Computed values

HSEsol gives hexagonal BiCs2Na (P6_3/mmc, #194) a total magnetic moment per atom of 0.00 μ_B/atom.
DFT-r2SCAN gives monoclinic Fe2NaPd6 (C2/m, #12) a total magnetic moment per atom of 0.89 μ_B/atom.
r2SCAN+U predicts that rhombohedral F12Li2Ni3 (R-3, #148) has a volume of 9.9 Å³/atom.
DFT-PBE predicts that CrF4 (P42/mnm) has a site magnetic moment (max.) of 1.47 Bohr magnetons, a μ_0M_s of 0.00 T and a magnetic energy difference ΔE = E_other − EFM (lowest-energy other order) of -28 meV per magnetic atom.
DFT-r2SCAN gives rhombohedral RhSn4 (R-3m, #166) a theoretical density of 7.87 g cm⁻³, a decomposition energy (negative if stable) of 91 meV atom⁻¹, a cohesive energy Ec of 3.85 eV per atom and an electronic DOS g(EF) of 0.55 per eV per atom.
DFT-r2SCAN gives monoclinic Eu2HfO5 (Cc, #9) a formation energy from the elements of -3.38 eV per atom.
DFT-HSE06 gives cubic HgMoO4Zn (F-43m, #216) a calculated minimum direct band gap of 4.32 eV.
r2SCAN+rVV10 gives trigonal AgCl6Cs2V (P-3m1, #164) a volume of 27.8 Å³/atom.
r2SCAN+U gives K3Ti2F9 (Cm) a calculated minimum direct band gap of 2.21 eV.
r2SCAN with spin-orbit coupling predicts that rhombohedral Ag2F6IrLi (R-3, #148) has a r2SCAN valence-band split-off energy of 0.701 eV, a VBM spin splitting (r2SCAN) of 0.000 meV, a Rashba parameter at the VBM (r2SCAN) of 0.00 eV Å, a CBM spin splitting (r2SCAN) of 0.000 meV and a Rashba parameter at the conduction band minimum (r2SCAN) of 0.00 eV Å.
DFT-r2SCAN gives hexagonal Ba3Li5N (P6_3/mcm, #193) a total magnetic moment per atom of 0.00 μ_B/atom.
r2SCAN+rVV10 predicts that orthorhombic ordered BaSb0.5As0.5 (P2_12_12_1, #19) has a theoretical density of 4.96 g cm⁻³ and a cohesive energy Ec of 3.81 eV per atom.
r2SCAN+rVV10 predicts that orthorhombic CsNiO2 (Cmcm, #63) (remark: the magnetic order is undecided) has a total magnetic moment per atom of 0.00 μ_B/atom.
DFT-r2SCAN predicts that Tm4AuN3 (Cmcm) (remark: 4f levels left out) has a calculated bandgap energy of 0.00 eV.
DFT-r2SCAN gives cubic GeLaRh (P2_13, #198) a formation energy from the elements of -0.96 eV per atom.
DFT-r2SCAN predicts that tetragonal Hf3Ir2Pt7 (P4/mmm, #123) has a theoretical density of 19.93 g cm⁻³, a decomposition energy (negative if stable) of 14 meV atom⁻¹, a cohesive energy Ec of 7.16 eV per atom and an electronic DOS g(EF) of 0.53 per eV per atom.
DFT-r2SCAN predicts that orthorhombic strontium bromide (Pbcn, #60) has a total magnetic moment per atom of 0.00 μ_B/atom.
PBEsol+DMFT at 600 K with a fixed double counting, paramagnetic predicts that trigonal C3CrTi2 (P-3m1, #164) (double counting: fixed, kelvin: 600) has a gap in the paramagnetic DMFT spectral function of 0.0 eV, a DMFT mass renormalization of 1.6, a γ per formula unit (DMFT) of 8.8 mJ/(mol K²), a maximum persistent local moment μ_loc (one Cartesian component, paramagnetic DMFT) of 0.6 Bohr magnetons and a largest equal-time local moment ⟨m_z²⟩^(1/2) from dynamical mean-field theory (DMFT) of 2.02 Bohr magnetons.
r2SCAN+rVV10 gives orthorhombic F23Mn12 (Imm2, #44) a volume of 13.0 Å³/atom.
a learned potential (on structures that it relaxed and DFT didn't) predicts that cubic Ba2NiO6Tc (Fm-3m, #225) (ion: Ba, by: vacancy, directions: 1) has a barium vacancy migration energy Em (machine-learning interatomic potential) of 3.81 eV.
DFT-r2SCAN predicts that CuMgF4 (I41md) has a theoretical density of 4.13 g cm⁻³ and a cohesive energy Ec of 4.33 eV per atom.
r2SCAN+U predicts that orthorhombic manganese dioxide (Pnnm, #58) has a volume of 10.2 Å³/atom. In the lab, MnO2 (P42/mnm) shows a volume of 9.25 Å³/atom (diffraction).
r2SCAN+rVV10 predicts that monoclinic ruthenium(IV) oxide (P2_1/m, #11) (non-spin-polarized) has a volume of 11.1 Å³/atom. Experiment gives RuO2 (P42/mnm) a volume of 10.46 Å³/atom (diffraction).
DFT-r2SCAN gives triclinic Cu3MnO5 (P-1, #2) a volume of 10.2 Å³/atom.